Computed values

## Cd2Zn2Se2TeS [P3m1], superlattice with a 1 + 1 repeat
Stillinger-Weber (force field) results
volume: 25.8 Å³ per atom

## W [Im-3m]
DFT-PBE results
density of states within about 0.4 eV of the Fermi level: 0.473 states/eV per atom
Drude plasma energy (mean over directions): 7.431 eV
resistivity times mean free path, ρλ (mean over directions): 8.545 10⁻¹⁶ Ω m²
experimental value: plasma energy 6.2 eV (295 K, Drude fit); W (Im-3m): product of resistivity and mean free path 10.1 10⁻¹⁶ Ω m² (film, by Fuchs' model, Fuchs-Sondheimer fit of resistivity against thickness)

## InAlN2 [I-42d]
DFT (r2SCAN) results
calculated band gap: 1.73 eV
experimental value: Al0.5In0.5N (alloy, wurtzite, P63mc): optical gap 2.56 eV (film, sputtered on sapphire, degenerate n-type 10^20-10^21 cm-3, Burstein-Moss shifted)

## Mg3AsP [P3m1], superlattice with a 1 + 1 repeat
MACE-MPA-0 (machine-learned potential) results
highest zone-centre vibration of the computed cell: 309.1 cm⁻¹

## Ga4P2SbAs [Pm], 2 + 2 superlattice
PET-OMAD-S (machine-learned potential) results
volume: 22.6 Å³ per atom

## RuNiGeSi [Pm]
DFT-PBE results
mean distance from Ru to its 5 nearest neighbours: 2.464 Å

## In2Al2SbAsP2 [Pmm2], superlattice with a 3 + 3 repeat
DFT-PBEsol results
mean distance from Sb to its 4 nearest neighbours: 2.682 Å

## NaAgAu2O2 [Cmme], 1 + 1 superlattice
DFT-PBE results
calculated band gap: 1.01 eV